Relaxed structures from a DFT study of Ba on W's site in WO3 (P21/c)

They can include metastable forms and reference structures, such as a clean host or a free molecule. Learned potentials proposed many of the starting structures, and made any amorphous part.

A periodic cell (1 Ba, 48 O and 15 W atoms, charge -1, net moment 1 μB), relaxed in DD-RSH-CAM with forces of up to 0.14 eV/Å left:
64
Lattice="0 -10.3897 0 10.5708 0 0.0118 5.0934 -5.1948 7.7434" pbc="T T T"
O 4.005 -6.827 0.062
Ba 1.08 -8.918 1.176
O 2.647 -10.736 1.548
O 9.68 -10.275 1.563
O 7.693 -5.253 1.558
O 5.028 -4.974 1.561
W 6.452 -3.899 1.555
W 6.551 -9.133 1.727
W 1.292 -4.021 1.707
O 2.4 -5.449 1.81
O 7.684 -10.636 1.895
O 10.284 -4.861 1.912
O 5.153 -10.211 1.951
O 8.076 -7.936 2.018
O 5.56 -7.548 2.106
O 2.807 -2.887 2.079
O 10.779 -2.328 2.085
W 3.843 -11.761 2.218
O 8.031 -2.843 2.204
O 5.479 -2.42 2.152
W 9.192 -11.898 2.315
W 3.991 -6.565 2.275
W 9.079 -6.438 2.321
O 3.021 -7.956 2.374
O 10.594 -7.214 2.566
O 6.44 -4.327 3.749
O 3.679 -11.462 3.932
O 11.665 -9.571 3.933
O 6.672 -9.253 3.889
O 11.892 -4.084 3.882
O 9.225 -11.566 4.029
O 4.072 -6.119 3.96
O 8.704 -6.113 3.985
O 4.883 -13.211 5.373
O 12.98 -7.703 5.424
W 6.206 -3.984 5.419
W 11.634 -8.984 5.511
O 10.25 -7.875 5.455
O 7.669 -12.936 5.556
W 6.634 -9.197 5.608
O 5.076 -7.95 5.645
W 11.899 -3.982 5.605
O 10.352 -13.152 5.723
O 12.941 -12.891 5.788
O 5.278 -10.547 5.82
O 7.688 -7.733 5.825
O 10.495 -5.297 5.836
O 7.921 -10.393 5.993
W 14.427 -6.714 6.046
O 13.181 -5.171 5.993
W 9.317 -11.752 6.116
W 14.337 -11.568 6.055
O 13.172 -10.252 6.115
W 9.026 -6.353 6.082
O 10.571 -10.498 6.161
O 5.221 -5.314 6.186
O 7.77 -5.081 6.176
O 6.943 -13.117 6.761
O 11.656 -8.644 7.62
O 11.672 -14.216 7.74
O 14.569 -11.933 7.736
O 6.378 -9.022 7.723
O 14.244 -6.999 7.714
O 9.278 -6.727 7.737

A periodic cell (1 Ba, 48 O and 15 W atoms, charge -2), relaxed in DD-RSH-CAM with forces of up to 0.28 eV/Å left:
64
Lattice="0 -10.3897 0 10.5708 0 0.0118 5.0934 -5.1948 7.7434" pbc="T T T"
O 4.03 -6.797 0.041
Ba 1.162 -8.837 1.154
O 2.537 -10.819 1.58
O 9.969 -10.392 1.596
O 7.724 -5.255 1.58
O 5.086 -4.961 1.599
W 6.523 -3.846 1.568
W 6.534 -9.259 1.73
W 1.282 -4.081 1.721
O 2.432 -5.461 1.818
O 7.588 -10.643 1.915
O 10.311 -4.979 1.902
O 5.015 -10.183 1.961
O 8.043 -7.981 1.986
O 5.59 -7.54 2.147
O 2.809 -2.929 2.106
O 8.012 -2.772 2.139
O 5.44 -2.416 2.114
W 3.797 -11.782 2.227
O 10.764 -2.476 2.18
W 9.294 -11.818 2.283
W 4.091 -6.553 2.301
W 9.042 -6.511 2.318
O 3.06 -7.908 2.404
O 10.535 -7.309 2.612
O 6.471 -4.3 3.739
O 11.726 -9.552 3.942
O 6.612 -9.248 3.904
O 11.88 -4.115 3.919
O 3.67 -11.501 3.956
O 9.251 -11.485 4.013
O 8.668 -6.171 3.99
O 4.117 -6.089 3.996
O 4.872 -13.257 5.39
O 12.999 -7.698 5.433
W 6.246 -3.98 5.408
O 7.696 -12.926 5.469
W 11.67 -8.981 5.52
O 10.257 -7.896 5.472
W 6.497 -9.095 5.611
W 11.768 -3.884 5.623
O 10.313 -13.146 5.677
O 5.046 -7.958 5.653
O 12.929 -12.905 5.819
O 5.293 -10.594 5.838
O 7.678 -7.741 5.834
O 10.504 -5.344 5.833
O 7.902 -10.37 6.015
O 13.176 -5.161 6.035
W 9.231 -11.625 6.099
W 14.353 -11.594 6.058
O 10.599 -10.503 6.149
O 13.195 -10.272 6.117
W 14.351 -6.562 6.054
W 9.031 -6.377 6.071
O 5.286 -5.329 6.183
O 7.799 -5.064 6.155
O 6.966 -13.063 6.696
O 11.69 -8.657 7.611
O 11.598 -14.263 7.729
O 14.573 -11.974 7.742
O 6.355 -9.036 7.737
O 14.273 -6.946 7.711
O 9.238 -6.725 7.739

A periodic cell (1 Ba, 48 O and 15 W atoms, charge -3, net moment 1 μB), relaxed in DD-RSH-CAM with forces of up to 0.15 eV/Å left:
64
Lattice="0 -10.3897 0 10.5708 0 0.0118 5.0934 -5.1948 7.7434" pbc="T T T"
O 3.975 -6.818 0.036
Ba 1.189 -8.876 1.299
O 2.512 -10.908 1.476
O 9.892 -10.329 1.548
O 7.718 -5.251 1.593
O 5.081 -4.922 1.621
W 6.523 -3.821 1.632
W 6.521 -9.248 1.725
W 1.287 -4.069 1.718
O 2.424 -5.476 1.827
O 4.979 -10.14 1.903
O 10.301 -4.933 1.856
O 7.548 -10.645 1.956
O 8.067 -7.989 2.032
O 5.61 -7.496 2.091
O 8.06 -2.758 2.127
O 5.461 -2.358 2.14
O 10.823 -2.425 2.123
W 3.786 -11.779 2.223
O 2.849 -2.962 2.167
W 9.321 -11.793 2.26
W 4.085 -6.536 2.302
W 9.028 -6.494 2.329
O 3.12 -7.934 2.482
O 10.562 -7.218 2.628
O 6.497 -4.204 3.751
O 3.609 -11.382 3.919
O 6.555 -9.239 3.886
O 11.844 -4.133 3.894
O 9.352 -11.429 3.966
O 11.753 -9.557 4.001
O 4.149 -6.054 3.987
O 8.658 -6.133 3.993
O 7.834 -12.962 5.204
O 4.836 -13.149 5.267
W 6.299 -3.777 5.448
O 10.287 -7.856 5.475
O 13.038 -7.697 5.494
W 6.566 -9.161 5.605
W 11.694 -8.947 5.572
W 11.833 -3.958 5.613
O 10.359 -13.137 5.72
O 5.102 -7.89 5.675
O 12.926 -12.912 5.763
O 7.708 -7.769 5.789
O 5.217 -10.512 5.857
O 7.833 -10.427 5.942
O 10.479 -5.306 5.852
O 13.161 -5.173 5.988
W 9.233 -11.739 6.083
W 14.329 -11.602 6.057
O 10.481 -10.473 6.142
W 14.496 -6.547 6.064
W 9.012 -6.368 6.083
O 13.128 -10.308 6.173
O 5.246 -5.194 6.206
O 7.776 -5.096 6.191
O 6.739 -13.087 6.885
O 11.664 -14.255 7.727
O 14.55 -12.002 7.728
O 6.423 -9.02 7.733
O 11.68 -8.653 7.657
O 14.313 -6.907 7.719
O 9.258 -6.776 7.73

A periodic cell (1 Ba, 48 O and 15 W atoms, charge -4), relaxed in DD-RSH-CAM with forces of up to 0.14 eV/Å left:
64
Lattice="0 -10.3897 0 10.5708 0 0.0118 5.0934 -5.1948 7.7434" pbc="T T T"
O 6.625 -3.51 0.027
O 9.108 -1.639 0.015
O 2.534 -11.082 1.361
O 10.112 -10.286 1.505
Ba 1.596 -8.87 1.525
O 7.76 -5.318 1.633
W 6.365 -9.058 1.718
O 5.14 -5.001 1.7
O 2.352 -5.552 1.844
W 6.656 -3.853 1.759
W 11.697 -3.893 1.757
O 4.978 -10.177 1.949
O 8.071 -8.038 1.923
O 10.297 -5.005 1.935
O 7.568 -10.591 1.956
O 5.586 -7.484 1.991
O 2.85 -3.07 2.108
O 10.747 -2.421 2.075
W 9.129 -11.504 2.202
O 8.099 -2.764 2.172
O 5.446 -2.429 2.192
W 3.819 -1.482 2.203
W 9.096 -6.596 2.305
W 3.915 -6.284 2.38
O 10.584 -7.383 2.619
O 3.393 -7.891 2.755
O 6.549 -4.216 3.806
O 3.539 -11.455 3.876
O 9.363 -11.252 3.908
O 6.537 -9.124 3.875
O 11.849 -4.056 3.889
O 8.699 -6.302 3.974
O 11.805 -9.644 4.064
O 3.992 -5.798 4.051
O 7.841 -12.845 5.236
O 4.826 -13.177 5.277
O 10.306 -7.955 5.527
O 10.336 -13.072 5.636
W 6.326 -9.098 5.593
O 12.954 -7.647 5.556
W 6.508 -4.111 5.62
W 11.619 -3.905 5.603
W 11.794 -9.327 5.719
O 5.001 -7.878 5.652
O 5.26 -10.551 5.761
O 10.517 -5.35 5.762
O 12.861 -12.854 5.873
O 7.631 -7.701 5.914
W 14.423 -11.909 6.006
W 8.931 -11.711 6.004
O 7.87 -10.234 5.96
W 9.147 -6.694 6.046
W 14.222 -6.483 6.078
O 5.285 -5.36 6.124
O 7.952 -5.089 6.112
O 13.158 -5.024 6.095
O 10.542 -10.536 6.199
O 13.265 -10.262 6.172
O 6.411 -13.464 7.01
O 11.499 -14.252 7.716
O 8.83 -12.094 7.685
O 14.652 -12.045 7.715
O 6.286 -9.035 7.743
O 9.415 -6.82 7.732

A periodic cell (1 Ba, 48 O and 15 W atoms, charge -3, net moment 1 μB), relaxed in DD-RSH-CAM with forces of up to 0.13 eV/Å left:
64
Lattice="0 -10.3897 0 10.5708 0 0.0118 5.0934 -5.1948 7.7434" pbc="T T T"
O 1.17 -3.889 0.008
O 6.639 -3.485 0.033
O 9.159 -1.596 0.022
O 2.48 -11.072 1.422
O 10.179 -10.206 1.54
Ba 1.719 -8.773 1.576
O 7.726 -5.283 1.64
W 6.398 -9.194 1.717
O 5.108 -4.954 1.676
W 11.688 -3.938 1.756
W 6.712 -3.766 1.776
O 7.62 -10.573 1.88
O 7.938 -7.987 1.898
O 2.324 -5.639 1.856
O 4.983 -10.247 1.952
O 5.534 -7.472 2.033
O 10.284 -5.026 1.963
O 2.838 -3.121 2.075
O 10.756 -2.419 2.058
W 9.268 -11.495 2.176
O 8.122 -2.71 2.166
O 5.43 -2.427 2.178
W 3.771 -1.518 2.2
W 9.046 -6.596 2.284
W 3.976 -6.182 2.337
O 10.489 -7.468 2.551
O 3.699 -7.946 2.709
O 6.547 -4.172 3.786
O 3.514 -11.514 3.878
O 9.373 -11.246 3.885
O 6.523 -9.164 3.854
O 11.838 -4.061 3.881
O 8.691 -6.324 3.962
O 3.943 -5.768 4.015
O 11.814 -9.589 4.062
O 4.831 -13.174 5.314
O 7.82 -12.829 5.267
O 10.322 -13.07 5.632
W 6.299 -9.114 5.572
O 4.996 -7.883 5.636
O 10.3 -7.946 5.552
O 12.967 -7.638 5.569
W 6.507 -4.093 5.617
W 11.592 -3.914 5.595
W 11.795 -9.31 5.726
O 5.242 -10.561 5.754
O 10.5 -5.354 5.759
O 12.846 -12.873 5.891
O 7.609 -7.713 5.906
W 14.396 -11.918 6.022
W 8.932 -11.694 6.015
O 7.866 -10.23 5.95
W 9.117 -6.702 6.05
W 14.231 -6.46 6.076
O 5.282 -5.366 6.064
O 7.945 -5.088 6.077
O 13.139 -5.027 6.105
O 10.539 -10.528 6.183
O 13.254 -10.266 6.161
O 6.401 -13.518 7.053
O 11.444 -14.276 7.73
O 8.837 -12.056 7.701
O 14.608 -12.024 7.736
O 9.35 -6.814 7.743

A periodic cell (48 O and 16 W atoms), relaxed in DD-RSH-CAM with forces of up to 0.19 eV/Å left:
64
Lattice="0 -10.3897 0 10.5708 0 0.0118 5.0934 -5.1948 7.7434" pbc="T T T"
O 4.014 -6.73 0.025
O 9.23 -6.68 0.025
O 3.941 -1.479 0.021
O 9.302 -1.528 0.026
W 1.258 -4.009 1.646
W 1.222 -9.173 1.65
W 6.54 -9.203 1.651
W 6.514 -3.983 1.657
O 2.497 -10.457 1.775
O 7.806 -10.482 1.772
O 5.113 -10.28 1.759
O 10.387 -10.277 1.785
O 2.522 -5.284 1.758
O 7.787 -5.266 1.773
O 5.111 -5.09 1.773
O 10.398 -5.08 1.764
O 2.677 -7.89 2.055
O 7.966 -7.892 2.077
O 5.375 -7.683 2.084
O 10.642 -7.653 2.078
O 2.677 -2.693 2.071
O 7.966 -2.696 2.056
O 5.352 -2.468 2.064
O 10.661 -2.481 2.089
W 3.891 -11.775 2.184
W 9.206 -11.806 2.194
W 3.921 -6.613 2.183
W 9.178 -6.58 2.189
O 6.519 -9.336 3.823
O 11.754 -9.269 3.832
O 6.476 -4.073 3.822
O 11.804 -4.141 3.827
O 3.86 -11.489 3.885
O 9.16 -11.544 3.9
O 3.879 -6.339 3.885
O 9.138 -6.292 3.888
W 6.596 -9.147 5.535
W 11.695 -8.985 5.534
W 11.88 -3.948 5.54
W 6.407 -3.792 5.524
O 4.96 -13.126 5.626
O 12.946 -12.902 5.637
O 10.246 -7.933 5.633
O 7.667 -7.715 5.635
O 10.288 -13.182 5.668
O 7.656 -12.901 5.667
O 5.007 -7.979 5.662
O 12.942 -7.699 5.667
O 5.232 -10.522 5.949
O 10.53 -10.535 5.944
O 7.87 -10.361 5.917
O 13.114 -10.306 5.949
O 5.244 -5.333 5.931
O 13.157 -5.157 5.921
O 7.827 -5.117 5.941
O 10.519 -5.333 5.952
W 9.235 -11.772 6.051
W 14.363 -11.583 6.066
W 14.52 -6.574 6.055
W 9.078 -6.388 6.061
O 6.352 -14.107 7.69
O 11.693 -14.125 7.692
O 6.406 -8.928 7.686
O 11.638 -8.913 7.692

A periodic cell (1 Ba, 48 O and 15 W atoms, charge -2), relaxed in r2SCAN with forces of up to 0.29 eV/Å left:
64
Lattice="0 -10.3897 0 10.5708 0 0.0118 5.0934 -5.1948 7.7434" pbc="T T T"
O 9.462 -6.885 0.016
O 4.128 -1.658 0.018
O 4.06 -6.905 0.064
Ba 1.2 -8.816 1.157
O 2.452 -10.919 1.527
O 9.936 -10.36 1.513
O 7.676 -5.323 1.511
O 5.03 -4.909 1.55
W 6.525 -3.845 1.573
W 6.545 -9.256 1.722
O 2.38 -5.543 1.712
W 1.293 -4.075 1.714
O 7.536 -10.727 1.801
O 10.26 -4.927 1.819
O 4.954 -10.125 1.883
O 8.122 -8.062 2.08
W 3.8 -11.783 2.231
O 5.656 -7.478 2.207
O 2.883 -3.004 2.203
O 8.087 -2.855 2.221
O 5.502 -2.371 2.201
O 10.836 -2.422 2.24
W 9.307 -11.81 2.282
W 4.095 -6.553 2.302
W 9.066 -6.506 2.318
O 3.11 -7.976 2.502
O 10.623 -7.238 2.661
O 6.482 -4.391 3.739
O 11.757 -9.64 3.946
O 6.625 -9.37 3.876
O 11.882 -4.241 3.892
O 3.665 -11.391 3.968
O 9.247 -11.362 4.017
O 8.69 -6.073 3.996
O 4.075 -5.994 3.997
O 4.797 -13.319 5.336
O 7.597 -12.818 5.395
O 10.172 -7.975 5.423
O 12.913 -7.604 5.381
W 6.238 -3.984 5.415
W 11.662 -8.984 5.528
O 4.969 -8.015 5.548
O 10.227 -13.217 5.573
W 6.482 -9.1 5.601
W 11.753 -3.89 5.609
O 12.843 -12.811 5.722
O 7.587 -7.645 5.741
O 5.349 -10.651 5.904
O 10.583 -5.424 5.917
W 9.234 -11.634 6.11
W 14.342 -11.598 6.066
O 7.966 -10.29 6.106
W 14.345 -6.557 6.057
W 9.027 -6.384 6.089
O 13.237 -5.077 6.122
O 10.675 -10.574 6.218
O 13.265 -10.182 6.2
O 5.347 -5.392 6.232
O 7.875 -4.978 6.241
O 6.89 -12.954 6.687
O 11.687 -8.562 7.61
O 11.604 -14.132 7.71
O 6.373 -8.91 7.719
O 14.277 -7.046 7.719
